Calculated properties

tetragonal Si2BP (I-42d) | r²SCAN+rVV10 | G-modulus: 106 GPa | tensile modulus: 248 GPa
monoclinic SrHfGeO5 (C2/c) | DFT (r2SCAN) | calculated E_g: 4.35 eV
D03 Fe3Ga | DFT (r2SCAN) | E_f: -0.06 eV atom⁻¹
monoclinic Li2Sn2Se3 (C2/m), interstitial H atom | r²SCAN, against HSE06's band edges | H⁺ interstitial formation energy at the valence band edge: 1.37 eV
triclinic Cu2ZnSnSe3S (P1) | DFT (r2SCAN) | G-modulus: 28 GPa | tensile modulus: 74 GPa
antiperovskite Co3ZnC, (100) surface plane | RPBE | N adsorption energy (RPBE): -0.21 eV
hexagonal Cr4OsGaC2 (P-6m2) | DFT (PBEsol) | volume: 10.6 Å³ per atom
tetragonal FeSi2, pH: 7 | a Pourbaix diagram (r²SCAN, with tabulated energies of ions and oxides) | ΔG_pbx (pH 7, 1.23 V): 7.07 eV atom⁻¹ | fraction of non-O, non-H atoms dissolved or released as gas at pH 7 and 1.23 V: 67 % | PBR based on oxygen-containing solid products (pH 7, 1.23 V): 0.7
orthorhombic BaLaGaO4 (P212121) | hybrid DFT (HSE06) | calculated direct band gap: 5.64 eV
NaSn2Se3 (C2/m) | r²SCAN+rVV10 | calculated density: 5.46 g cm⁻³ | energy above the lowest-energy combination of other phases: 30 meV per atom | cohesive energy of the solid: 3.38 eV atom⁻¹ | electronic density of states at the Fermi level N(E_F): 0.25 per eV per atom
monoclinic Ba2Y2Zn8O13 (Cm) | DFT (r2SCAN) | net magnetic moment μ: 0.00 μ_B/atom
orthorhombic HfSe5 (Cmcm), (010) surface plane | r²SCAN+rVV10 | ionization energy: 5.27 eV